At the r2SCAN level, Ti3MoCo2Cu2 [P4mm] shows a cell length a of 4.289 Å, a lattice parameter c of 5.822 Å, a density ρ of 7.510 g/cm³ and an average nearest-neighbor distance of 2.514 Å.
At the PBEsol level, CoNi [Pmma] (at 5 GPa) shows a cell length a of 3.949 Å, a unit cell dimension b of 2.419 Å, a lattice parameter c of 4.258 Å, a density ρ of 9.602 g/cm³, an average nearest-neighbor distance of 2.406 Å and a minimum first-shell coordination distance d_min of Co of 2.404 Å.
At the r2SCAN level, PbCd2ZnSe4 [Pm] shows a cell length a of 6.971 Å, a unit cell dimension b of 4.250 Å, a lattice parameter c of 7.944 Å, a density ρ of 5.747 g/cm³, an average nearest-neighbor distance of 2.584 Å and a cell angle beta (conventional cell) of 93.19 deg.
Experiment gives unstrained LiLuS2 (R-3m) a = 3.813, c = 18.41 Å. According to HSE06, LiLuS2 [R-3m] (-3% biaxial strain in the (0001) plane) has a cell length a of 3.711 Å, a lattice parameter c of 18.70 Å, a density ρ of 5.494 g/cm³, an average nearest-neighbor distance of 2.649 Å, a minimum first-shell coordination distance d_min of Lu of 2.651 Å and a longest Lu–neighbour distance in the first coordination sphere of 2.651 Å.
At the r2SCAN level, Zr4Co7Ge6 [Im-3m] shows a cell length a of 7.825 Å, a density ρ of 8.410 g/cm³ and an average nearest-neighbor distance of 2.500 Å.
At the PBE+U level, PbMnO2 [R-3m] shows a cell length a of 3.411 Å and a lattice parameter c of 17.32 Å.
At the r2SCAN level, RuIr3O8 [Immm] (-1% biaxial strain in the (100) plane) shows a cell length a of 6.365 Å, a unit cell dimension b of 6.299 Å, a lattice parameter c of 6.303 Å, a density ρ of 10.59 g/cm³, an average nearest-neighbor distance of 1.948 Å and a minimum first-shell coordination distance d_min of Ir of 1.949 Å.
At the r2SCAN level, HfNi2Si2 [I4/mmm] (-1% uniaxial strain parallel to [110]) shows a cell length a of 3.706 Å, a lattice parameter c of 9.653 Å, a density ρ of 8.821 g/cm³, an average nearest-neighbor distance of 2.364 Å, a minimum first-shell coordination distance d_min of Si of 2.244 Å and a longest Si–neighbour distance in the first coordination sphere of 2.295 Å.
According to PBEsol, Ta2VFe3 [R-3m] has a cell length a of 4.867 Å, a lattice parameter c of 11.31 Å, a density ρ of 12.47 g/cm³, an average nearest-neighbor distance of 2.478 Å, a minimum first-shell coordination distance d_min of V of 2.351 Å and a longest V–neighbour distance in the first coordination sphere of 2.351 Å.
When Nb2SC (P63/mmc) is measured, a = 3.299 Å (293 K, powder XRD). At the PBEsol level, Nb2SC MAX phase shows a cell length a of 3.268 Å, a lattice parameter c of 11.55 Å, a density ρ of 7.145 g/cm³ and an average nearest-neighbor distance of 2.290 Å.
At the PBEsol level, In2Al3P5 [R3m] (ε_biax = +1% in the (0001) plane) shows a cell length a of 4.021 Å, a lattice parameter c of 48.58 Å, a density ρ of 3.409 g/cm³, an average nearest-neighbor distance of 2.414 Å, a minimum first-shell coordination distance d_min of P of 2.355 Å and a longest P–neighbour distance in the first coordination sphere of 2.550 Å.
According to r2SCAN, K2VCl3F [Immm] (spin polarisation off) has a cell length a of 4.005 Å, a unit cell dimension b of 4.831 Å, a lattice parameter c of 16.06 Å, a density ρ of 2.720 g/cm³ and an average nearest-neighbor distance of 2.523 Å.
At the r2SCAN level, Ru3Co [Pmm2] shows a cell length a of 2.683 Å, a unit cell dimension b of 4.185 Å, a lattice parameter c of 4.592 Å, a density ρ of 11.66 g/cm³ and an average nearest-neighbor distance of 2.586 Å.
According to r2SCAN, PtCu5 [P4/mmm] has a cell length a of 2.710 Å, a lattice parameter c of 9.943 Å, a density ρ of 11.66 g/cm³ and an average nearest-neighbor distance of 2.511 Å.
At the r2SCAN level, Au3AgSn3 [Cm] shows a cell length a of 13.26 Å, a unit cell dimension b of 4.365 Å, a lattice parameter c of 5.598 Å, a density ρ of 11.27 g/cm³, an average nearest-neighbor distance of 2.784 Å and a cell angle beta (conventional cell) of 106.3 deg.
At the HSE06 level, Rb2KAs [P63/mmc] (ε_biax = -0.5% in the (0001) plane) shows a cell length a of 5.877 Å, a lattice parameter c of 10.92 Å, a density ρ of 2.897 g/cm³, an average nearest-neighbor distance of 3.512 Å, a minimum first-shell coordination distance d_min of Rb of 3.632 Å and a longest Rb–neighbour distance in the first coordination sphere of 3.854 Å.
According to r2SCAN, BaAlBr6 [Fm-3m] (at 6 GPa) has a cell length a of 10.60 Å, a density ρ of 3.586 g/cm³, an average nearest-neighbor distance of 2.447 Å, a minimum first-shell coordination distance d_min of Br of 2.379 Å, a longest Br–neighbour distance in the first coordination sphere of 2.379 Å and a ΔV/V of -17.71 %.
At the PBEsol level, Ti2Mn2Ir2AlGe [P-4m2] shows a cell length a of 4.205 Å, a lattice parameter c of 5.945 Å, a density ρ of 10.89 g/cm³ and an average nearest-neighbor distance of 2.566 Å.
At the r2SCAN level, Sr2SnO4 [P42/ncm] (+3.6% biaxial strain in the (001) plane) shows a cell length a of 5.989 Å, a lattice parameter c of 12.18 Å, a density ρ of 5.443 g/cm³, an average nearest-neighbor distance of 2.167 Å, a minimum first-shell coordination distance d_min of O of 2.031 Å and a longest O–neighbour distance in the first coordination sphere of 2.149 Å.
In the lab, C22H12S2 (P21) shows a = 6.187, b = 7.662, c = 16.21 Å (single crystal, 293 K, single-crystal X-ray diffraction, on the paper's own axes). According to r2SCAN+D3(BJ), C22H12S2 [P21] (at 6 GPa) has a cell length a of 5.777 Å, a unit cell dimension b of 6.567 Å, a lattice parameter c of 15.64 Å, a density ρ of 1.907 g/cm³, an average nearest-neighbor distance of 1.199 Å and a minimum first-shell coordination distance d_min of C of 1.077 Å.
According to r2SCAN, BaAl2ZrO6 [P21/c] (ε_biax = -1.2% in the (001) plane) has a cell length a of 5.452 Å, a unit cell dimension b of 5.136 Å, a lattice parameter c of 10.62 Å, a density ρ of 4.658 g/cm³, an average nearest-neighbor distance of 1.865 Å and a minimum first-shell coordination distance d_min of Zr of 2.005 Å.
At the r2SCAN level, SrPbGe2O6 [Fm-3m] shows a cell length a of 7.656 Å, a density ρ of 7.936 g/cm³ and an average nearest-neighbor distance of 2.072 Å.
According to r2SCAN, HgZn4S2Te3 [R3m] (ε_biax = -0.5% in the (0001) plane) has a cell length a of 4.158 Å, a lattice parameter c of 51.88 Å, a density ρ of 5.830 g/cm³, an average nearest-neighbor distance of 2.484 Å, a minimum first-shell coordination distance d_min of Hg of 2.755 Å and a longest Hg–neighbour distance in the first coordination sphere of 2.768 Å.
At the r2SCAN level, Ag2HgSnSTe3 [Cm] shows a cell length a of 8.822 Å, a unit cell dimension b of 9.002 Å, a lattice parameter c of 7.677 Å, a density ρ of 6.290 g/cm³, an average nearest-neighbor distance of 2.630 Å and a cell angle beta (conventional cell) of 124.6 deg.